At the r²SCAN+U level, Li₂AgFeCl₆ [R-3] shows a volume of 21.1 Å³ per atom. At the r2SCAN level, Mn₂BeB₂ [Cmmm] shows a formation energy of -0.34 eV per atom. At the a learned potential, on a structure that the potential relaxed and DFT didn't level, LiNiIn₂ [Fm-3m] shows a volume by a learned potential, on a structure that it relaxed and DFT didn't of 15.85 Å³ per atom, a formation energy by a learned potential, on a structure that it relaxed and DFT didn't of -0.291 eV per atom and an energy above rivals by a learned potential, on a structure that it relaxed and DFT didn't of -1 meV per atom. According to r²SCAN+U, CoGa2O4 [Fd-3m] has a density of 5.98 g/cm³. At the r2SCAN level, BaPdIn₂ [Cmcm] shows a volume of 27.3 Å³ per atom. Measurements on BaZn2As2 (I4/mmm) find a band gap of 0.23 eV (tetragonal ThCr2Si2-type (beta), ceramic, four-probe dc conductivity). At the r2SCAN level, β-BaZn₂As₂ shows a calculated band gap of 0.00 eV. At the r2SCAN level, Nb₂WOs₅ [Cmmm] shows a net magnetic moment of 0.00 μB per atom. According to r2SCAN, V2RuRh [Pmmm] has a formation energy of -0.38 eV per atom.